First-principles data

Calculations on Ba₂Zn₂SiPb [P6̄m2] (strained +2.25% in shear between [11̄00] and [112̄0]) with N12 yield a density of electronic states g(E) within roughly 0.2 eV on either side of the Fermi level of 0.414 states/eV per atom, an E(ε) − E(0) of 1.103 meV per atom and a shearing stress of 0.550 GPa.

With HSE, we obtain for Cu5InSb [P4/mmm] a density of electronic states g(E) within roughly 0.2 eV on either side of the Fermi level of 0.200 states/eV per atom.

In experiments on unstrained CoO (Fm-3m), the ordered moment is 3.864 μB (for Co, 100 K, neutron powder diffraction). Calculations on CoO [P4₂/mmc] (same cell size and shape as CrO) with PBEsol+SOC yield a density of electronic states g(E) within roughly 0.2 eV on either side of the Fermi level of 1.452 states/eV per atom, a largest atomic spin magnetic moment of 1.037 μB and a highest atom-resolved orbital moment mL in absolute value of 0.120 μB.

With GGA-PBEsol, we obtain for TlCu₄Mg [F4̄3m] a density of electronic states g(E) within roughly 0.2 eV on either side of the Fermi level of 0.441 states/eV per atom, an isotropic shear modulus μ (Hill approximation) of 30.80 GPa, an E_Hill of 84.45 GPa, a C11 of 141.9 GPa, a C12 of 92.40 GPa and a C44 of 35.67 GPa.

With r2SCAN+SOC, we obtain for MoHfSi₂C₄ [P3m1] (+2% (0001) biaxial strain, out-of-plane dimension fixed) (remark: doubtful: the average over energy may be far from the value at the Fermi level itself, and can even change the other way) a density of electronic states g(E) within roughly 0.2 eV on either side of the Fermi level of 0.313 states/eV per atom.

Calculations on B2 GaCo with r2SCAN+SOC yield a density of electronic states g(E) within roughly 0.2 eV on either side of the Fermi level of 0.617 states/eV per atom.

With LDA, we obtain for SnCoLa₃ [Pm3̄m] (+1.6% (111) biaxial strain, out-of-plane dimension fixed) a density of electronic states g(E) within roughly 0.2 eV on either side of the Fermi level of 0.776 states/eV per atom, an E(ε) − E(0) of 5.778 meV per atom and an avg. in-plane stress (+ = tension) of 2.027 GPa.

With BEEF-vdW, we obtain for AgLaSb [P6̄m2] a density of electronic states g(E) within roughly 0.2 eV on either side of the Fermi level of 0.899 states/eV per atom, an average electron speed at the Fermi level of 2.967 10⁵ m/s, an orientationally averaged unscreened plasma frequency of 3.091 eV, a basal-plane Drude plasma energy ħω_p of 3.114 eV, a Drude ħω_p (c-axis component) of 3.042 eV and an orientationally averaged ρλ figure of merit of 17.27 10⁻¹⁶ Ω m².

Calculations on Cu₂YMg [P6₃/mmc] with HSE yield a density of electronic states g(E) within roughly 0.2 eV on either side of the Fermi level of 0.670 states/eV per atom.

With GGA-PBEsol, we obtain for CuIrCaSi₂ [I4̄m2] a density of electronic states g(E) within roughly 0.2 eV on either side of the Fermi level of 0.423 states/eV per atom, an isotropic shear modulus μ (Hill approximation) of 56.80 GPa, an E_Hill of 148.2 GPa, a C11 of 200.8 GPa, a C12 of 75.74 GPa and a C13 of 94.07 GPa.

Calculations on AlGaO₂ [R3̄m] with rev-vdW-DF2 yield a density of electronic states g(E) within roughly 0.2 eV on either side of the Fermi level of 0.042 states/eV per atom.

With HSE, we obtain for ZnY [Cmcm] a density of electronic states g(E) within roughly 0.2 eV on either side of the Fermi level of 0.747 states/eV per atom and an average electron speed at the Fermi level of 3.664 10⁵ m/s.

With r²SCAN, we obtain for Pd₂YGe₂ [I4/mmm] (+1% uniaxial deformation along [100], cell otherwise fixed) a density of electronic states g(E) within roughly 0.2 eV on either side of the Fermi level of 0.474 states/eV per atom, an E(ε) − E(0) of 0.926 meV per atom and a uniaxial normal stress (compression negative) of 1.745 GPa.

With r2SCAN+D3(BJ), we obtain for WVHf₂ [Fm3̄m] (same cell size and shape as Nb₂VW) a density of electronic states g(E) within roughly 0.2 eV on either side of the Fermi level of 0.947 states/eV per atom, an average electron speed at the Fermi level of 4.660 10⁵ m/s, a spin polarisation of the electronic states near the Fermi level of 1.62 % and a largest atomic spin magnetic moment of 2.220 μB.

Calculations on Au4AgSn3 [Pmm2] (-2% uniaxial strain along [001]) with TM yield a density of electronic states g(E) within roughly 0.2 eV on either side of the Fermi level of 0.385 states/eV per atom.

Calculations on Mo2Si2C [P63/mmc] with GGA-PBEsol yield a density of electronic states g(E) within roughly 0.2 eV on either side of the Fermi level of 0.464 states/eV per atom, an isotropic shear modulus μ (Hill approximation) of 72.77 GPa, an E_Hill of 194.4 GPa, a C11 of 243.0 GPa, a C12 of 133.9 GPa and a C13 of 160.0 GPa.

Calculations on In₄Pt₃ [R3̄m] with r²SCAN yield a density of electronic states g(E) within roughly 0.2 eV on either side of the Fermi level of 0.333 states/eV per atom.

With r²SCAN, we obtain for Ga₂Ni₂La [I4/mmm] a density of electronic states g(E) within roughly 0.2 eV on either side of the Fermi level of 0.850 states/eV per atom.

Calculations on Cu₂NiCa [R3m] with LAK yield a density of electronic states g(E) within roughly 0.2 eV on either side of the Fermi level of 0.425 states/eV per atom and an average electron speed at the Fermi level of 5.871 10⁵ m/s.

Calculations on Al₂GaZr [I4/mmm] (at p = 10 GPa) with rVV10 yield a density of electronic states g(E) within roughly 0.2 eV on either side of the Fermi level of 0.303 states/eV per atom and an average electron speed at the Fermi level of 6.700 10⁵ m/s.

With GGA-PBEsol, we obtain for SnV₄B₂Se [P6̄m2] a density of electronic states g(E) within roughly 0.2 eV on either side of the Fermi level of 0.581 states/eV per atom, an isotropic shear modulus μ (Hill approximation) of 105.3 GPa, an E_Hill of 261.5 GPa, a C11 of 277.9 GPa, a C12 of 96.09 GPa and a C13 of 121.3 GPa.

Calculations on InBa₂O₄ [I4/mmm] with HSEsol yield a density of electronic states g(E) within roughly 0.2 eV on either side of the Fermi level of 0.392 states/eV per atom.

With HSE, we obtain for CuIn [P6/mmm] a density of electronic states g(E) within roughly 0.2 eV on either side of the Fermi level of 0.298 states/eV per atom.

With mBEEF, we obtain for Al₃PtZr₃Ge₂ [P6̄2m] a density of electronic states g(E) within roughly 0.2 eV on either side of the Fermi level of 0.712 states/eV per atom.

Calculations on Mg3Sc3Au2 [P-62m] (on the lattice of Mg3Sc3Rh2) with r²SCAN yield a density of electronic states g(E) within roughly 0.2 eV on either side of the Fermi level of 0.726 states/eV per atom.

Calculations on Al₂Au₂Y [I4/mmm] with HSE yield a density of electronic states g(E) within roughly 0.2 eV on either side of the Fermi level of 0.397 states/eV per atom.

Calculations on Hf2Sn2O [P-3m1] with r²SCAN yield a density of electronic states g(E) within roughly 0.2 eV on either side of the Fermi level of 0.464 states/eV per atom.

Calculations on In₂CuAgNi₂ [P3m1] (ε_biax = -1% in the (112̄0) plane) with LDA yield a density of electronic states g(E) within roughly 0.2 eV on either side of the Fermi level of 0.453 states/eV per atom, an E(ε) − E(0) of 1.702 meV per atom and an avg. in-plane stress (+ = tension) of -2.079 GPa.

With GGA-PBEsol, we obtain for AlZn₂Au₃ [Cmmm] a density of electronic states g(E) within roughly 0.2 eV on either side of the Fermi level of 0.221 states/eV per atom.

Calculations on Al₂GaZn₂ [I4/mmm] with HSE yield a density of electronic states g(E) within roughly 0.2 eV on either side of the Fermi level of 0.274 states/eV per atom.

Calculations on Zr₃CN₂ [P3̄m1] with GGA-PBEsol yield a density of electronic states g(E) within roughly 0.2 eV on either side of the Fermi level of 0.303 states/eV per atom, an isotropic shear modulus μ (Hill approximation) of 169.2 GPa, an E_Hill of 416.0 GPa, a C11 of 475.0 GPa, a C12 of 137.5 GPa and a C13 of 159.8 GPa.

With r²SCAN, we obtain for CrB-type VB a density of electronic states g(E) within roughly 0.2 eV on either side of the Fermi level of 0.281 states/eV per atom, an average electron speed at the Fermi level of 4.147 10⁵ m/s, an orientationally averaged unscreened plasma frequency of 4.100 eV and an orientationally averaged ρλ figure of merit of 13.63 10⁻¹⁶ Ω m².